Ti2PdZn (space group P4mm, no. 99); PET-OMat-S (machine-learned potential); formation energy -0.42 eV/atom
TiVO4 (space group Pmn21, no. 31); DFT (PBEsol); formation energy -2.72 eV/atom
beta-MoSi2 (space group P6222); PET-OMAD-S (machine-learned potential); formation energy -0.58 eV/atom [measured: MoSi2 (I4/mmm): formation enthalpy -132 kJ/mol (298 K, Knudsen effusion)]
Na3As-type Rb3As (space group P63/mmc); PET-OMat-S (machine-learned potential); formation energy -0.26 eV/atom
In2Ga4ScAlO12 (space group P1, no. 1); DFT (r2SCAN) (remark: doubtful: it includes the strain energy of another functional's geometry); formation energy -2.40 eV/atom
ScZnAlO4 (space group R3m, no. 160); SevenNet-0 (machine-learned potential); formation energy -2.78 eV/atom
Fe3PtNi8 (space group Pmmm, no. 47); SCAN (remark: doubtful: it includes the strain energy of another functional's geometry); formation energy -0.20 eV/atom
LiSbSeS (space group Cc, no. 9); DFT (PBE) (remark: doubtful: it includes the strain energy of another functional's geometry); formation energy -0.65 eV/atom
Pd5PtGe3 (space group Amm2, no. 38); DFT (r2SCAN); formation energy -0.52 eV/atom
Hf2ZrCN2 (space group I4mm, no. 107); DFT (PBEsol); formation energy -1.70 eV/atom
Ti2Ru2IrRhAl2 (space group I4mm, no. 107); DFT (LDA) (remark: doubtful: it includes the strain energy of another functional's geometry); formation energy -0.88 eV/atom
GdYIn2O6 (space group Cm, no. 8); DFT (PBE); formation energy -2.47 eV/atom
YRh5 (space group P6/mmm, no. 191); DFT (LDA) (remark: doubtful: it includes the strain energy of another functional's geometry); formation energy -0.26 eV/atom
BeBr2 (space group Ibam); DFT (LDA) (remark: doubtful: it includes the strain energy of another functional's geometry); formation energy -1.29 eV/atom [measured: formation enthalpy -369.9 kJ/mol (298 K)]
C54 TiGe2 (space group Fddd); BLYP (remark: doubtful: it includes the strain energy of another functional's geometry); formation energy -0.09 eV/atom
titanium pyrophosphate (space group P21, no. 4); WC (remark: doubtful: it includes the strain energy of another functional's geometry); formation energy -2.43 eV/atom
AlGaHfMoO8 (space group Cm, no. 8); DFT (r2SCAN); formation energy -2.74 eV/atom
HfZrO4 (space group I41/a); DFT (PBE); formation energy -3.47 eV/atom
TiVGeSi3 (space group C2, no. 5); DFT (PBE); formation energy -0.43 eV/atom
Hf3ZrSe8 (space group P-3m1); PBE+D3(BJ); formation energy -1.34 eV/atom
Zr2NbC3 (space group Immm, no. 71); LAK (remark: doubtful: it includes the strain energy of another functional's geometry); formation energy -0.84 eV/atom
Zn4Te2SeS (space group P-42m, no. 111); DFT (PBE); formation energy -0.60 eV/atom
rutile SnO2 (space group P42/mnm); MACE-MPA-0+D3(BJ) (machine-learned potential); formation energy -1.94 eV/atom [measured: formation enthalpy -580.7 kJ/mol (tetragonal, 298 K)]
YSc2N3 (space group P2/m, no. 10); DFT (PBEsol); formation energy -1.96 eV/atom